Calculated properties

r2SCAN predicts that ScRh5 in Cmmm has an E_form of -0.40 eV/atom.

r2SCAN gives BaV4O10 in C2/m a largest atomic magnetic moment of 0.44 Bohr magnetons, a net magnetization of 0.00 T and a min(E_non-FM) − EFM of -1 meV per magnetic atom.

r2SCAN gives Sc2CoNi2Si in Amm2 an E_form of -0.66 eV/atom.

r²SCAN+rVV10 gives IrPt4Cu9Ga2 in P4/mmm a rigidity modulus of 58 GPa and a modulus of elasticity in tension of 158 GPa.

r²SCAN+rVV10 gives selenium dioxide in P212121 a total magnetic moment per atom of 0.00 μB per atom.

r2SCAN predicts that the (211) surface of ZnTaReON3 in P-4m2 has a surface energy σ of 1.68 J/m2.

r2SCAN gives ReCo3Ge5Te3 in Pc a total magnetic moment per atom of 0.00 μB per atom.

r2SCAN gives a neutral vacant N site (Va_N) in Pa3ZrN4 in Cmmm (μ_N at the N-rich limit) a formation enthalpy of 4.45 eV.

r²SCAN+U gives Li4Mn7O16 in R-3m an atomic volume of 10.2 Å³ per atom.

r2SCAN gives CsCo20Ge6 in P-3m1 a ρ of 7.95 g/cm³, a decomposition energy ΔEd (compound minus competing phases) of 114 meV atom⁻¹, a cohesive energy (E_coh) of 4.34 eV/atom and a DOS at EF of 0.62 per eV per atom.

r2SCAN gives MgPdAu6 in Fm-3m an atomic volume of 17.1 Å³ per atom.

r2SCAN gives a (021) slab of TiMnSi2 in Pbam a surface energy σ of 1.95 J/m2.

r²SCAN+rVV10 predicts that a (001) slab of Cu2MgSnTe4 in I-42m (remark: may be polar) has a surface energy σ of 0.88 J/m2.

r²SCAN+U+rVV10 gives Cu3Ga9O16 in P-1 a total magnetic moment per atom of 0.00 μB per atom.

Measurements on RhGa (Pm-3m) find a volume of 13.55 Å³/atom (diffraction). r2SCAN gives B2 RhGa an atomic volume of 13.5 Å³ per atom.

r2SCAN gives CaGa2SiO6 in P-1 an E_form of -2.68 eV/atom.

r2SCAN predicts that MgTa4C5 in I4/m has a K0 of 295 GPa.

r2SCAN gives a (02-21) slab of Pd4Ge3As9 in R3 (remark: on the GeAs3 side of (02−21), with the saddle 0.34 eV below the gas) a r²SCAN barrier height Eb for dissociative chemisorption of gaseous H2S of 0.00 eV.

r²SCAN+rVV10 predicts that AgAl(AsO4)F in C2/c has an E_form of -2.04 eV/atom.

r2SCAN predicts that PbZr2O6 in Pbca has a K0 of 160 GPa.

r²SCAN+rVV10 predicts that molybdenum tetraboride in P-3m1 has a total magnetic moment per atom of 0.00 μB per atom.

r2SCAN gives Ta4Nb4NiBeSi2 in P4 an average formation energy E_f for a vacancy set of 2.86 eV.

r2SCAN gives ScPt2 in I41/amd an atomic volume of 16.3 Å³ per atom.

r2SCAN predicts that LaNiSn3 in Cmmm has a theoretical band gap of 0.00 eV.

r2SCAN predicts that CaHf7O15 in P1 has an E_form of -3.71 eV/atom.

r2SCAN gives LiGdMgN2 in P3m1 (remark: the magnetic order is undecided) a total magnetic moment per atom of 1.40 μB per atom.

r2SCAN predicts that a (0001) slab of ZnAl2 in P-3m1 (differently terminated) has an E_vac − EF of 3.97 eV.

r2SCAN gives Ca3AgZnAl11Te20 in P1 a ρ of 4.52 g/cm³ and a cohesive energy (E_coh) of 3.38 eV/atom.

r²SCAN+rVV10 predicts that RbTaW6S14 in P-6 has an E_form of -1.01 eV/atom.

r2SCAN gives the (100) surface of MgRe2N4 in Pnnm (remark: may be polar) a surface energy σ of 2.55 J/m2.

r²SCAN+rVV10 gives a (010) slab of orthorhombic indium vanadate a surface energy σ of 1.01 J/m2.

r2SCAN gives LiSr5GdMg5O12 in P-1 a ρ of 4.89 g/cm³, a decomposition energy ΔEd (compound minus competing phases) of 83 meV atom⁻¹ and a cohesive energy (E_coh) of 5.29 eV/atom.